Computed values

1. TaNbN2 (P-6m2), -1.5% biaxial strain in the (0001) plane: GGA-PBEsol V/N 10 Å3/atom
2. trigonal GaAlP2 (P3m1), -0.8% strain applied along the [0001] axis: r²SCAN V/N 20 Å3/atom
3. trigonal InGaAlAs3 (P3m1): PET-MAD-S 1.6 (machine-learned potential) V/N 25 Å3/atom
4. trigonal ZnSiN2 (zinc silicon nitride) (P3m1): DFT-LDA V/N 10 Å3/atom
5. trigonal Zr4SSe6Te (P3m1), biaxially strained by +1% in the (0001) plane: GFN1-xTB (tight binding) (remark: doubtful: it relaxed to a cell whose proportions differ from the given one's by over 8%) V/N 25 Å3/atom
6. orthorhombic BaFeSiO4 (Pnma): PBE+U V/N 15 Å3/atom
7. rhombohedral Hf3Ge3N8 (R3): PET-OMat-S (machine-learned potential) V/N 14 Å3/atom
8. tetragonal Bi2O2S (bismuth oxysulfide) (I4/mmm): PBE+D3(BJ) V/N 18 Å3/atom
9. tetragonal W3CrO12 (P4/mmm): GGA-PBEsol V/N 13 Å3/atom
10. alpha-NaVO2, biaxially strained by +3% in the (001) plane: SevenNet-l3i5+D3(BJ) (machine-learned potential) (remark: not the ground state) V/N 11 Å3/atom
11. hexagonal WMo2N3 (P-6m2): GGA-PBE V/N 10 Å3/atom
12. tetragonal MnFe2CoNi8 (P4/mmm), -3% strain applied along the [001] axis: MEAM (force field) V/N 11 Å3/atom
13. orthorhombic Zr3CN2 (Immm), +1% strain applied along the [001] axis: GGA-PBEsol V/N 12 Å3/atom
14. hafnium nickel tin half-Heusler: MS2 V/N 18 Å3/atom [lab value: volume = 18.77 Å³/atom (diffraction)]
15. orthorhombic Sn4S3Se (Cmmm), biaxially strained by +0.75% in the (001) plane: DFT-LDA V/N 24 Å3/atom
16. rhombohedral InSb3S6 (R3m): DFT-LDA V/N 22 Å3/atom